## rhombohedral ordered AlP0.5As0.5 in R3m, No. 160, Zn_Al (next to 3 As and 1 P), 1 of 16 replaced
r²SCAN results
remark: doubtful: it includes the strain energy of another functional's geometry
substitutional energy: 1.4 eV

## WP, (11-20)-oriented film, ~10 Å thick, outermost P replaced by Sb
WC results
calculated band gap Eg: 0.0 eV

## monoclinic ordered Mg0.75Zn0.25O in C2/m, No. 12, Au_Zn, 1 of 4 replaced
LDA+U results
net spin magnetic moment per cell: 1 μB
maximum spin magnetic moment on a single atom: 0.461 μB

## SrGaSiH in P3m1
r²SCAN results
a-axis length: 4.165 Å
unit-cell parameter c: 4.991 Å
D_calc: 4.128 g cm⁻³
lab value: a = 4.188, c = 5.003 Å (diffraction)

## monoclinic Bi2InSbS2Te4 in Pm, No. 6
optB88-vdW results
remark: doubtful: it includes the strain energy of another functional's geometry
formation energy referenced to the R3m phases of BiSbSTe2 and BiInSTe2: -5.997 meV/atom

## rhombohedral Hf4CN3 in R-3m, No. 166, V_N^0 (site 1 of 2), 32 atoms per supercell
r²SCAN results
average nearest-neighbor outward relaxation at the defect site: 0.027 Å
maximum host-atom displacement Δr_max: 0.038 Å

## cubic SnZr3O4F6 in Fm-3m, No. 225
HSE06@PBE results
calculated band gap Eg: 3.4 eV

## orthorhombic ordered Sn0.5Si0.5O2 in Pmmm, No. 47
GGA-PBEsol results
D_calc: 5.750 g cm⁻³
mean nearest-neighbour distance: 1.879 Å
a-axis length: 2.955 Å
cell length b: 6.364 Å
unit-cell parameter c: 6.474 Å
average distance from Si to its 6 nearest neighbors: 1.888 Å

## tetragonal K5Sr2Sb3 in I4/mmm, No. 139
PBE+D4 results
calculated band gap Eg: 0.5 eV

## monoclinic GaAlGeO5 in Pc, No. 7, V_Al^0 (5-fold site), 32 atoms per supercell
GGA-PBE results
net spin magnetic moment per cell: 3 μB
maximum spin magnetic moment on a single atom: 0.469 μB

## hexagonal TiAs in P6_3/mmc, No. 194
revTPSS results
density of states within about 0.4 eV of the Fermi energy: 0.523 states/eV per atom

## Al2BAs3 in P3m1
PBE0@PBE results
calculated maximum bandgap in the neighbourhood of the Fermi energy: 1.856 eV
calculated HOMO-LUMO energy gap ΔEHL: 1.856 eV

## TaV3O8 in C2/m
CHGNet 0.3.0 (machine-learned potential) results
volume per atom: 11 Å³/atom

## Sc2TiSiO7 in Cm
SevenNet-0+D3(BJ) (machine-learned potential) results
formation enthalpy: -3.3 eV/atom

## cubic Y3HoN4 in Pm-3m, No. 221
PET-OMat-S (machine-learned potential) results
formation enthalpy: -1.8 eV/atom

## Sn2ZrPtS4Se4, neutral Sn vacancy in a sheet, 36-atom cell
HSE results
calculated maximum bandgap in the neighbourhood of the Fermi energy: 1.143 eV
calculated HOMO-LUMO energy gap ΔEHL: 1.143 eV